DFT (PBEsol) gives CaZnAl (C2/m) a volume of 21.0 Å³ per atom.
DFT (PBEsol) predicts that ScZrS (P4/nmm) has a volume of 19.6 Å³ per atom.
DFT (PBEsol) gives L12 CrPd$_{3}$ (uniaxial [001] strain of -0.5%) a volume of 14.2 Å³ per atom.
PET-MAD-S 1.6 (machine-learned potential) predicts that Ti$_{2}$PtPdGa$_{2}$ (P-6m2) has a volume of 15.1 Å³ per atom.
SevenNet-l3i5+D3(BJ) (machine-learned potential) predicts that tetragonal PbTiO$_{3}$ (uniaxial [110] strain of -0.75%) has a volume of 13.0 Å³ per atom. As measured, unstrained PbTiO3 (P4mm) has a volume of 12.67 Å³/atom (158 K, diffraction).
DFT (r2SCAN) predicts that AlNO$_{4}$ (I-4) has a volume of 10.9 Å³ per atom.
hybrid DFT (HSE06) predicts that SrMgGa$_{3}$ (I-4m2) has a volume of 22.3 Å³ per atom.
DFT (r2SCAN) gives monoclinic Ga$_{2}$Se$_{3}$ (+0.8% (001) biaxial strain) a volume of 25.5 Å³ per atom. Experiment gives unstrained Ga2Se3 (Cc) a volume of 24.56 Å³/atom (diffraction).
DFT (r2SCAN) predicts that cubic perovskite BaNbO$_{3}$ (Pm-3m) has a volume of 13.8 Å³ per atom. Experimentally, it has a volume of 13.18 Å³/atom (diffraction).
SCAN predicts that BaSiN$_{2}$ (I-42d) has a volume of 14.4 Å³ per atom. Measurements on BaSiN2 (Cmce) find a volume of 15.09 Å³/atom (150 K, diffraction).
DFT-LDA predicts that Ca$_{2}$MgPAs (Cmc2$_{1}$) has a volume of 23.4 Å³ per atom.
mBEEF gives BaIrNiCu (R3m) (+0.8% (0001) biaxial strain) a volume of 21.1 Å³ per atom.
OFR2 gives fluorite-type PtAl$_{2}$ (Fm-3m) a volume of 17.0 Å³ per atom. When it is measured, the volume is 17.20 Å³/atom (diffraction).
MACE-MPA-0 (machine-learned potential) gives Mg$_{2}$Cd$_{2}$HgTe$_{5}$ (Imm2) (+1.6% (100) biaxial strain) a volume of 36.7 Å³ per atom.
DFT (PBEsol) predicts that In$_{2}$PtAg (P4/mmm) has a volume of 18.4 Å³ per atom.
hybrid DFT (HSE06) predicts that PbMgSnHgTe$_{4}$ (P2/m) has a volume of 30.3 Å³ per atom.
DFT (PBEsol) predicts that Sc$_{2}$InN (P6$_{3}$/mmc) has a volume of 16.7 Å³ per atom.
DFT (r2SCAN) gives Hf$_{4}$RhAu (P4/mmm) a volume of 19.5 Å³ per atom.
MS1 predicts that ScGaAl (P-6m2) has a volume of 18.0 Å³ per atom.
DFT-LDA gives InGaTe (P3m1) (uniaxial [0001] strain of +1%) a volume of 25.7 Å³ per atom.
hybrid DFT (HSE06) gives Sc$_{4}$GeSe$_{2}$O (P2/m) a volume of 18.1 Å³ per atom.
r2SCAN+D3(BJ)-ATM+SOC gives WTiSi$_{3}$C$_{5}$ (P3m1) (uniaxial [11-20] strain of -0.8%) a volume of 11.3 Å³ per atom.
HISS gives TaNbSi (Fmmm) a volume of 15.9 Å³ per atom.
hybrid DFT (HSE06) predicts that HfZrO (P3m1) has a volume of 15.6 Å³ per atom.
MACE-MPA-0 (machine-learned potential) gives Cd6Te5Se (Cm) (+1.5% biaxial strain in the (010) plane) a volume of 36.2 Å³ per atom.
vdW-DF3-opt2 predicts that YRhAuAg (Pmmm) has a volume of 18.0 Å³ per atom.
PET-MAD-S 1.6 (machine-learned potential) gives Au$_{2}$CuSbSe$_{4}$ (I-42m) a volume of 25.4 Å³ per atom.
MACE-MPA-0 (machine-learned potential) gives Al$_{3}$RhGa$_{2}$ (Immm) a volume of 16.3 Å³ per atom.
MACE-MPA-0 (machine-learned potential) predicts that Zr2Al (I4/mcm) (+1.5% uniaxial strain along [100]) has a volume of 21.0 Å³ per atom.
DFT-LDA gives Al$_{4}$P$_{2}$AsSb (I-42m) a volume of 22.8 Å³ per atom.
PET-OMAD-S (machine-learned potential) gives Na$_{2}$BeS$_{2}$ (Ibam) a volume of 18.2 Å³ per atom.
DFT-LDA predicts that Pb$_{4}$CdTe$_{5}$ (I4/m) has a volume of 31.0 Å³ per atom.